DFT results

Formula & Symmetry & System & Functional & Remark & Result & experiment \\
\hline
NaSrCaInO$_{4}$ & P2/c & - & r2SCAN meta-GGA & - & volume 14 Å³ per atom & - \\
Mg4V2O9 & P-3c1 & - & DD-r2SCANH & - & calculated band gap 4.2 eV & - \\
intermetallic Rh$_{3}$Zn$_{4}$ (3-1-21) & R-3 & - & r2SCAN meta-GGA & - & work function 4.5 eV & - \\
intermetallic RhIn$_{2}$Ga & P4$_{2}$/mnm & - & r2SCAN+rVV10 & - & formation energy -0.4 eV per atom & - \\
intermetallic Y$_{2}$ScNi & Pnma & - & revTPSS & - & formation energy -0.2 eV per atom & - \\
KY$_{2}$PS$_{2}$ & P-3m1 & - & r2SCAN meta-GGA & - & net magnetic moment 0.0 μB per atom & - \\
CoGe$_{2}$O$_{6}$ (110) & P4$_{2}$/mnm & on: anion & r2SCAN+U & - & adsorption energy of H on an anion -2.61 eV & - \\
intermetallic Ba$_{2}$Pd$_{3}$Ag$_{14}$ (21-31) & R-3m & - & r2SCAN meta-GGA & - & surface energy 0.9 J/m² & - \\
thallium tantalum tungsten oxide (Tl$_{4}$Ta$_{3}$WO$_{12}$) & R-3m & - & r2SCAN+rVV10 & - & formation energy -2.4 eV per atom & - \\
potassium copper indium selenide (KCuIn$_{2}$Se$_{4}$) & I-42m & - & r2SCAN+rVV10 & - & formation energy -0.7 eV per atom & - \\
NiCr7N8 & P4/mmm & - & r2SCAN meta-GGA & - & density 6.28 g/cm³; energy above competing phases 62 meV/atom; cohesive energy 4.90 eV/atom; states at Fermi level 0.29 per eV per atom & - \\
BaSnF6 & R-3 & - & r2SCAN+rVV10, averaged at 300 K & - & mean hole mass 11.67 mₑ & - \\
TiW2N4 & P-3m1 & - & r2SCAN meta-GGA & - & volume 11 Å³ per atom & - \\
magnesium gallium tin nitride (MgGa$_{2}$SnN$_{4}$) & P-42$_{1}$c & ion: Cu, by: interstitial, directions: 1 & a search for hops corrected in HSE06 (with a learned potential, which alone relaxed some or all structures) & - & migration barrier for interstitial Cu along the easiest path, by HSE06 1.79 eV & - \\
Ca$_{4}$Cd$_{5}$O$_{8}$(OH)F & P-3m1 & - & HSE06+D3 & - & calculated band gap 2.2 eV & - \\
calcium lead oxide (Ca$_{3}$PbO$_{4}$) & I4/mmm & - & the study of doping limits (r2SCAN, against HSE06's band edges) & - & p-type doping limit above the valence-band top -1.25 eV; n-type doping limit below the conduction-band bottom 2.36 eV & - \\
Ca2ScSi2 & P4/mbm & - & r2SCAN meta-GGA & the magnetic order is undecided & net magnetic moment 0.0 μB per atom & - \\
pyrite-type CdS2 & Pa-3 & - & r2SCAN meta-GGA & - & density 4.59 g/cm³; energy above competing phases 51 meV/atom; cohesive energy 2.82 eV/atom & - \\
Y$_{4}$SiTe$_{3}$ & P2/c & - & r2SCAN meta-GGA & - & density 5.57 g/cm³; energy above competing phases 1 meV/atom; cohesive energy 4.98 eV/atom; states at Fermi level 0.36 per eV per atom & - \\
lead cadmium bromide (PbCd$_{2}$Br$_{6}$) & R-3m & - & HSE06 hybrid DFT & - & calculated least direct gap 3.44 eV & - \\
indium tin oxide (In$_{2}$SnO$_{5}$) & Pnma & - & r2SCAN meta-GGA & - & net magnetic moment 0.0 μB per atom & - \\
bismuth tin selenide (BiSn$_{5}$Se$_{6}$) & P-1 & (100) facet & rev-vdW-DF2 & - & work function 4.3 eV & - \\
Ac$_{5}$Sb$_{4}$F$_{3}$ & P-1 & - & r2SCAN+rVV10 & - & bulk modulus 57 GPa & - \\
intermetallic Co$_{3}$Ni$_{4}$ & I4/mmm & - & r2SCAN meta-GGA & - & bulk modulus 222 GPa & - \\
aluminium thiophosphate & P2$_{1}$/c & - & r2SCAN+rVV10 & - & volume 24 Å³ per atom & AlPS4 (P222): volume 23.99 Å³/atom (diffraction) \\
silicon(IV) selenide & P2$_{1}$/c & - & r2SCAN+D4 & - & density 3.83 g/cm³; energy above competing phases -511 meV/atom & SiSe2 (Ibam): density 3.65 g/cm³ \\
Ga5Al3GeO14 & C2/m & - & r2SCAN meta-GGA & - & electronic permittivity by r2SCAN 3.42 & - \\
Sr$_{3}$AcMnFeTi$_{2}$O$_{12}$ & I4$_{1}$/amd & - & HSE06 hybrid DFT & - & calculated band gap 3.2 eV & - \\
Ta3CdP2S2 & P-3m1 & - & r2SCAN meta-GGA & - & formation energy -1.0 eV per atom & - \\
intermetallic Ti$_{2}$BeAl (110) & P4/mmm & - & r2SCAN meta-GGA & - & surface energy 1.9 J/m² & - \\
NdTa$_{2}$O$_{6}$F & Imma & - & r2SCAN+rVV10 & - & volume 14 Å³ per atom & - \\
lutetium hafnium nitride (Lu$_{2}$Hf$_{3}$N$_{6}$) & C2/m & (10-1) facet & r2SCAN meta-GGA & - & surface energy 1.3 J/m² & - \\